First-principles data

A (010) slab of Sc3AsTe3 in P2_1/m, No. 11 (7.9 Å thin film) was studied in MS-PBEl, where its calculated band gap equals 0.65 eV.
Within r2SCAN meta-GGA, a neutral phosphorus-site vacancy (5-fold site) in Pd2Pt2Ca2P3 in I-4m2, No. 119 (36-atom supercell, elemental reference states) is found to have a formation energy of 2.66 eV.
A (11-20) slab of B5PAs3Sb in R3m, No. 160 (6.8 Å thin film) was studied in r2SCAN+D3(BJ)-ATM, where its calculated band gap equals 0.66 eV.
Within r2SCAN+rVV10, In2La6CO in Fm-3m, No. 225 is found to have a density of states within about 0.4 eV of the Fermi level of 0.508 states/eV per atom.
Within DFT (PBEsol), mercury replacing indium in cubic double perovskite InKCs2Cl6 (on 1 of 4 sublattice sites) is found to have a net spin moment of the cell of 1 μB and a largest spin moment on one atom of 0.159 μB.
WTaSi in P-62m, No. 189 was studied in AM05, where its density of states within about 0.4 eV of the Fermi level equals 0.371 states/eV per atom.
Ir2Ru3Cu3 in P-3m1, No. 164 was studied in PET-OMat-S (machine-learned potential), where its volume equals 13.5 Å³ per atom.
As measured, TiO2 (P42/mnm) has a = 4.59, c = 2.96 Å (powder, X-ray diffraction). Within DFT (PBEsol), rutile TiO2 is found to have a lattice constant a of 4.591 Å and a lattice constant c of 2.939 Å.
Antimony replacing silicon (4-fold site) in Cu4MgCa2Si3 in P-4m2, No. 115 (on 1 of 12 sublattice sites) was studied in r2SCAN+SOC, where its density of states within about 0.4 eV of the Fermi level equals 0.368 states/eV per atom.
Within MACE-MPA-0 (machine-learned potential), In2Pd in Fddd, No. 70 is found to have a lowest optical phonon at the zone centre (negative if imaginary) of 42.46 cm⁻¹.
A neutral yttrium-site vacancy (next to 2 Al and 4 Cl) in AlY4Cl5 in P-1, No. 2 (30-atom supercell, elemental reference states) was studied in r2SCAN meta-GGA, where its formation energy equals 0.77 eV.
Within MACE-MPA-0 (machine-learned potential), AlTiBr5Cl in P1, No. 1 is found to have a shear modulus (Hill average) of 20.92 GPa, a Young's modulus (Hill average) of 49.49 GPa, a highest zone-centre vibration of the computed cell of 265.4 cm⁻¹, a Poisson's ratio (Hill average) of 0.183, a longitudinal speed of sound in a polycrystal of 3.674 km/s and a transverse speed of sound in a polycrystal of 2.289 km/s.
Ni4MnSi4Ge2 in C2, No. 5 was studied in MACE-MPA-0 (machine-learned potential), where its shear modulus (Hill average) equals 47.07 GPa, its Young's modulus (Hill average) equals 126.0 GPa, its highest zone-centre vibration of the computed cell equals 425.8 cm⁻¹, its energy of mixing from MnNi4Ge6 and MnNi4Si6 in the I-42m structure equals 4.843 meV/atom, its Poisson's ratio (Hill average) equals 0.338 and its longitudinal speed of sound in a polycrystal equals 5.732 km/s.
Within PBEsol+DMFT, a neutral Mo vacancy in Ta2WMoN4 in P2/m (32-atom cell) is found to have a largest lasting moment of a d shell in the paramagnet of 0.135 μB and a largest instantaneous moment of a d shell of 1.651 μB.
Within DFT (PBEsol), rhodium replacing cobalt in AlCoLa in Pbcm, No. 57 (on 1 of 8 sublattice sites) is found to have a density of states within about 0.4 eV of the Fermi level of 0.762 states/eV per atom.
Within DFT-LDA, Br substituting for Cl in Cs2NaYbCl6 in Fm-3m (1 in 24) is found to have a density of states within about 0.4 eV of the Fermi level of 1.777 states/eV per atom.
Within vdW-DF3-opt2, strontium replacing lanthanum in Al9LaCa2 in R-3m, No. 166 (on 1 of 4 sublattice sites) is found to have a density of states within about 0.4 eV of the Fermi level of 0.442 states/eV per atom.
A (001) slab of Ni4TiP2 in P4_2/mnm, No. 136 (5.3 Å thin film) was studied in HISS (remark: doubtful: it includes the strain energy of another functional's geometry), where its surface energy equals 2.14 J/m².
Within r2SCAN+SOC, a (11-20) slab of AgBa2Si in R3m, No. 160 (4.6 Å thin film) (remark: doubtful: it includes the strain energy of another functional's geometry) is found to have a surface energy of 0.54 J/m².
Within r2SCAN+SOC, scandium replacing tantalum (site 1 of 2) in TiTa2SiC4 in P3m1, No. 156 (on 1 of 8 sublattice sites) is found to have a substitution energy of -0.94 eV.
Within DFT (PBEsol), Na substituting for Sr in SrPt4Ga2Al in R-3m (1 in 4) is found to have a substitution energy of 1.89 eV.
Within PET-OMat-S (machine-learned potential), In4Cu4La3 in I-43m, No. 217 is found to have a formation energy of -0.29 eV per atom.
Within MACE-MPA-0 (machine-learned potential), Ti6C3O2 in C2/m, No. 12 is found to have a volume of 11.0 Å³ per atom.
CrNb2Ta2N5 in I4mm, No. 107 was studied in r2SCAN+rVV10 (remark: not the ground state; doubtful: it includes the strain energy of another functional's geometry), where its formation energy equals -1.12 eV per atom.